Within PBEsol, potassium tetrabromoplatinate (K2PtBr4) (No. 123) ((001)-plane biaxial strain: +2.4%) is found to have a volume per atom of 34.1 A^3/atom.
GdCuInO4 (I4mm) was studied in MACE-MPA-0 (machine-learned potential), where its volume per atom equals 12.5 A^3/atom.
Al7Ge2Si7 (No. 156) was studied in PBEsol, where its volume per atom equals 22.0 A^3/atom.
ordered KGeBr1.5I1.5 (No. 8) was studied in PBEsol, where its volume per atom equals 37.5 A^3/atom.
Within PBEsol, aluminium sulfide (Al2S3) (No. 167) is found to have a volume per atom of 17.1 A^3/atom.
Sn2NbS6 (No. 164) (at 2 gigapascals) was studied in rVV10, where its volume per atom equals 21.3 A^3/atom.
Sr2NbSnO6 (P4/mmm) was studied in PBE, where its volume per atom equals 14.2 A^3/atom.
Within r²SCAN+SOC, ordered ZnS0.75Se0.25 (No. 156) is found to have a volume per atom of 20.4 A^3/atom.
Ag2Cu3InSn2 (Pm) (+2% biaxial strain in the (100) plane) was studied in PBE, where its volume per atom equals 19.0 A^3/atom.
NaCl-type indium(III) phosphide was studied in rVV10, where its volume per atom equals 21.8 A^3/atom. As measured, InP (F-43m) has a volume of 25.27 Å³/atom (diffraction).
Within PBE+U, Sn6V6Eu (No. 191) is found to have a volume per atom of 19.1 A^3/atom.
Within PBEsol, ZnP2O6 (Cc) (+1% biaxial strain in the (001) plane) is found to have a volume per atom of 13.6 A^3/atom. Experimentally, unstrained ZnP2O6 (Cc) has a volume of 13.17 Å³/atom (293 K, diffraction).
GeZrO4 (No. 11) ([010] axis strained uniaxially by +1%) was studied in rigid-ion Morse (force field) (remark: doubtful: it relaxed to a cell whose proportions differ from the given one's by over 8%), where its volume per atom equals 11.9 A^3/atom. As measured, unstrained GeZrO4 (I41/a) has a volume of 10.41 Å³/atom (diffraction).
Ga6PAs5 (No. 8) was studied in GFN1-xTB (tight binding), where its volume per atom equals 23.8 A^3/atom.
alpha-gallium orthophosphate ((0001)-plane biaxial strain: -1%) was studied in CHGNet 0.3.0 (machine-learned potential), where its volume per atom equals 13.7 A^3/atom. Measurements on unstrained GaPO4 (P3121) find a volume of 12.74 Å³/atom (293 K, diffraction).
AlBN2 (No. 38) was studied in rev-vdW-DF2, where its volume per atom equals 10.6 A^3/atom.